With PET-OMat-S (machine-learned potential), we obtain for Na3As-type trirubidium arsenide an atomic volume of 45.1 Å3/atom.

With GFN1-xTB (tight binding), we obtain for In4PAs3 (Pm) an atomic volume of 27.7 Å3/atom.

With rigid-ion Morse (force field), we obtain for TiGe2SiO8 (Pmmn) an atomic volume of 9.4 Å3/atom.

With PBE+D3(BJ), we obtain for WHfMoReSe8 (Pmm2) an atomic volume of 20.4 Å3/atom.

Calculations on CoNiCdGe (P4mm) with MACE-MPA-0 (machine-learned potential) yield an atomic volume of 13.8 Å3/atom.

With PBEsol, we obtain for Pt2Si3 (P6_3/mmc) an atomic volume of 15.8 Å3/atom.

With PET-MAD-S 1.6 (machine-learned potential), we obtain for Pt2GeSi (Pmc2_1) an atomic volume of 15.8 Å3/atom.

Experiment gives ZrN (Fm-3m) a volume of 11.99 Å³/atom (diffraction). Calculations on ZrN (zirconium mononitride) (P6_3/mmc) with LDA yield an atomic volume of 11.6 Å3/atom.

With GFN1-xTB (tight binding), we obtain for In2GaAl3P6 (P31m) an atomic volume of 23.0 Å3/atom.

Calculations on Ni2GeSi (Pmc2_1) with PBEsol yield an atomic volume of 12.5 Å3/atom.

Calculations on MoW2C3 (R32) with PET-MAD-S 1.6 (machine-learned potential) yield an atomic volume of 10.5 Å3/atom.

With PET-MAD-S 1.6 (machine-learned potential), we obtain for SnGe (P3m1) an atomic volume of 29.3 Å3/atom.

Calculations on KGdOSe (R3m) with PBE yield an atomic volume of 22.9 Å3/atom.

Calculations on ZnHgSSe (P3m1) with PBE yield an atomic volume of 25.2 Å3/atom.

With PBEsol, we obtain for CoNiPtSi6 (Imm2) an atomic volume of 13.7 Å3/atom.

In the lab, CrSb (P63/mmc) shows a volume of 19.88 Å³/atom (diffraction). Calculations on NiAs-type chromium monoantimonide (P6_3/mmc) with LDA yield an atomic volume of 18.5 Å3/atom.